Computed values

compound; space group; system; method; remark; result; lab value
ZrTiC; #156; -; PBEsol; -; "softest optical mode frequency at q = 0 (negative if unstable) 213.4 cm^-1; phonon resistivity ρ_ph perpendicular to c at T = 300 K 21.60 μΩ·cm; phonon contribution to the c-axis resistivity at 300 K 47.63 μΩ·cm; dimensionless electron–phonon coupling λ_el-ph 0.242; mean free path of electrons at 300 K 6.543 nm"; -
ordered Cd0.8Hg0.2S0.6Te0.4; #160; -; r2SCAN; -; atomic volume 29.2 A^3/atom; -
NbTi2Si2; #127; -; WC; -; atomic volume 15.2 A^3/atom; -
LiSrAs; #187; -; HSE06; -; softest optical mode frequency at q = 0 (negative if unstable) 97.70 cm^-1; -
MgTiGa2; P4/mmm; +0.8% uniaxial strain along [001]; PET-OMAD-S (machine-learned potential); -; softest optical mode frequency at q = 0 (negative if unstable) 143.1 cm^-1; -
RuMoCN; Amm2; -; HISS; -; atomic volume 9.9 A^3/atom; -
CsVCl6; R-3; -; LDA; doubtful; electron effective mass m* 1.56 m_e; -
Hf2WNi; P4/mmm; on the lattice of Ti2WNi; r2SCAN; -; softest optical mode frequency at q = 0 (negative if unstable) 107.1 cm^-1; -
ordered In0.25Ga0.75P0.75Sb0.25; #160; -; r2SCAN; -; DOS near E_F (about ±0.2 eV) 0.110 states/eV per atom; -
Sn2Sc2La2N; #139; -; LDA (VWN); -; DOS near E_F (about ±0.2 eV) 0.922 states/eV per atom; -
Na2ZnO2; I4/mmm; -; PET-OMat-S (machine-learned potential); -; "C11 61.11 GPa; C12 24.52 GPa; C13 22.29 GPa; C33 145.3 GPa; C44 -29.88 GPa"; -
beta-Sn; -; uniaxial strain ∥ [100]: -2.4%; HSE12s; -; atomic volume 27.0 A^3/atom; unstrained Sn (I41/amd): volume = 27.05 Å³/atom (diffraction)
NiIrW2; #25; -; PBEsol; doubtful: differences from other cells or methods may come from unequal k-meshes, smearings or other settings; softest optical mode frequency at q = 0 (negative if unstable) 94.51 cm^-1; -
Al2AgCuNi4; #65; -; PBEsol; -; "polycrystalline longitudinal elastic wave velocity v_l 5.793 km s⁻¹; transverse elastic wave velocity in the polycrystal 2.908 km s⁻¹; Debye temperature from elastic constants 425.0 K"; -
Ti3VC2Ga2; #156; -; HSE06; -; atomic volume 13.0 A^3/atom; -
AlZnCo3Ca; #10; -; PET-OMat-S (machine-learned potential); -; formation energy -0.15 eV atom⁻¹; -
InBPAs; P3m1; -; PBEsol; -; "DOS near E_F (about ±0.2 eV) 0.085 states/eV per atom; G_VRH 45.99 GPa; VRH Young's modulus 116.4 GPa; C11 131.7 GPa; C12 47.58 GPa; C13 43.35 GPa"; -
Mn2Ca3O5; #71; -; r2SCAN; -; "DOS near E_F (about ±0.2 eV) 0.132 states/eV per atom; spin polarization near the Fermi level 3.88 %; largest local magnetic moment (spin contribution) 3.091 μ_B"; -
FeNiP; P-62m; +3.6% shear strain between [11-20] and [0001]; SevenNet-l3i5 (machine-learned potential); -; "energy relative to the unstrained structure 3.145 meV atom⁻¹; shearing stress 2.572 GPa"; -
CuAg2SbO4; #1; -; r2SCAN; -; atomic volume 14.5 A^3/atom; -
AuGeAs2; #12; biaxially strained by +1% in the (100) plane; r2SCAN; -; softest optical mode frequency at q = 0 (negative if unstable) 44.99 cm^-1; -
HfTeH2; #166; -; r2SCAN+D3(BJ); -; "theoretical density 8.808 g/cc; mean nearest-neighbor separation 2.256 angstrom; unit cell dimension a 3.572 angstrom; c lattice constant 31.54 angstrom; Te-site bond length averaged over the 7 nearest neighbours 2.918 angstrom"; -
La3Ca3AsP2S3; #8; -; HISS; -; bulk modulus K 63 GPa; -
SnMg4S3Se2; #44; -; HSE06; -; formation energy -1.22 eV atom⁻¹; -
NiPt2W; #119; -; N12; -; atomic volume 14.0 A^3/atom; -
PdCaO3; #148; -; HSE06; doubtful; orientationally averaged effective hole mass (harmonic average) 3.467 m_e; -
ReRbCl6; #148; -; r2SCAN; without LO-TO splitting; highest Γ-point phonon frequency 372 cm^-1; -
SnLa2Se4; #12; -; BLYP; -; formation energy -1.59 eV atom⁻¹; -
ZrHgCu2Se2Te2; #42; biaxially strained by -1% in the (100) plane; r2SCAN; -; calculated E_g 0.33 eV; -
Ru3Ir5; #123; -; SevenNet-l3i5 (machine-learned potential); without LO-TO splitting; highest Γ-point phonon frequency 235 cm^-1; -
δ-PbRbI3; -; -; PBEsol; -; "mean electronic dielectric constant ε_∞ 5.109; orientationally averaged refractive index in the long-wavelength limit 2.260"; PbRbI3 (Pnma): electronic permittivity = 4.82 (film, refractive index from interference)
Cs3RbTe4; Pm; -; r2SCAN; -; "mean interatomic distance between cesium and its 11 nearest neighbouring atoms 3.975 angstrom; mean interatomic distance between rubidium and its 11 nearest neighbouring atoms 3.937 angstrom"; -